Task: estimate the hybrid DFT (HSE06) result for CaMg$_{2}$N$_{2}$ (No. 164).
Answer: volume per atom 13.0 A^3/atom

Q: What does DFT (r2SCAN) give for AlGaMgO$_{4}$ (No. 91)?
A: The volume per atom is 9.6 A^3/atom.

Experimentally, CdSe (P63mc) has a volume of 28.05 Å³/atom (diffraction).
Task: estimate the hybrid DFT (HSE06) result for wurtzite CdSe (P63mc).
Answer: volume per atom 29.0 A^3/atom

Q: What does r2SCAN+rVV10 give for Mo$_{31}$S$_{64}$Si (No. 187)?
A: The volume per atom is 18.1 A^3/atom.

Task: estimate the DFT (r2SCAN) result for Sn3Se4 (Pbam).
Answer: volume per atom 30.8 A^3/atom

In the lab, O9Rb2Si3Ti (P63/m) shows a volume of 13.65 Å³/atom (diffraction).
Q: What does DFT (r2SCAN) give for wadeite-type O$_{9}$Rb$_{2}$Si$_{3}$Ti?
A: The volume per atom is 13.8 A^3/atom.

Q: What does r2SCAN+rVV10 give for Ag$_{4}$Hg$_{3}$Se$_{9}$Sn$_{2}$ (No. 1)?
A: The volume per atom is 27.6 A^3/atom.

Measurements on LuO4V (I41/amd) find a volume of 12.80 Å³/atom (298 K, diffraction).
Q: What does hybrid DFT (HSE06) give for LuO$_{4}$V (No. 63)?
A: The volume per atom is 14.5 A^3/atom.

Q: What does DFT (r2SCAN) give for Ru$_{5}$Si$_{3}$ (No. 55)?
A: The volume per atom is 12.9 A^3/atom.

In the lab, CuInSe2 (I-42d) shows a volume of 24.24 Å³/atom (diffraction).
Q: What does r2SCAN+rVV10 give for alpha-CuInSe$_{2}$?
A: The volume per atom is 24.2 A^3/atom.

Q: What does r2SCAN+rVV10 give for Cd$_{2}$SeTe (No. 122)?
A: The volume per atom is 31.4 A^3/atom.

Q: What does DFT (r2SCAN) give for ZnInAlO4 (Imma)?
A: The volume per atom is 11.1 A^3/atom.